Simulation summary

[r²SCAN] L10 TaIr, +0.5% uniaxial strain along [100]: computed band gap = 0.00 eV
[r²SCAN] ordered ZrIn₀.₅Ga₀.₅ (P4/mmm): formation energy = -0.53 eV/atom
[HSE06] V₃As (Pm3̄n), on the lattice of V3P: computed band gap = 0.00 eV [expt.: unstrained V3As (A15, Pm-3n): band gap 0 eV (a metal, no gap)]
[r²SCAN] MgHf₃N₄ (Pm3̄m), +2.4% shear strain between [001] and [110]: density of states within about 0.2 eV of the Fermi level = 0.143 states/eV per atom, energy relative to the unstrained cell = 3.550 meV/atom, shear stress = 4.241 GPa
[r²SCAN+SOC] InGa₂AlSb₄ (C2/m): formation energy = 0.06 eV/atom
[r²SCAN+D3(BJ)-ATM] La₂Ti₂O₇ (C2/m): static dielectric constant = 12.3 [expt.: La2Ti2O7 (P21): static permittivity 50 (ceramic)]
[HSE06] Ca2MgPd2 (Immm), +2.4% biaxial strain in the (001) plane: lowest optical phonon at the zone centre (negative if imaginary) = 92.71 cm⁻¹
[SOGGA] NaPH₂ (Imm2): lowest optical phonon at the zone centre (negative if imaginary) = 101.7 cm⁻¹
[r²SCANh] Ga₇P₃As₃Sb (R3m): computed band gap = 0.74 eV
[DD-PBE0] wurtzite MgSe (P6₃mc), +1.5% uniaxial strain along [11-20]: computed band gap = 4.01 eV [expt.: unstrained MgSe (zincblende, F-43m): band gap 4.0 eV]
[PBEsol] LaVO₄ (I4₁/a), started as I41/a: transverse speed of sound in a polycrystal = 2.977 km/s, elastic Debye temperature = 421.5 K
[PBE0-1/3] K₂NaAs (F4̄3m): computed smallest direct gap = 2.355 eV
[DD-RSH-CAM] Mg2PN3 (Cmc21), -1% biaxial strain in the (100) plane: computed band gap = 6.18 eV [expt.: unstrained Mg2PN3 (Cmc21): band gap 5.0 eV (powder, diffuse reflectance)]
[PBEsol] La2S2Se (Immm): highest zone-centre vibration of the computed cell = 287.8 cm⁻¹
[PBEsol] TiMnCoSn (F4̄3m): density of states within about 0.2 eV of the Fermi level = 0.306 states/eV per atom, mean Fermi velocity = 1.520 10⁵ m/s
[OFR2] Ga₂AlPAs₂ (P3m1): computed smallest direct gap = 1.323 eV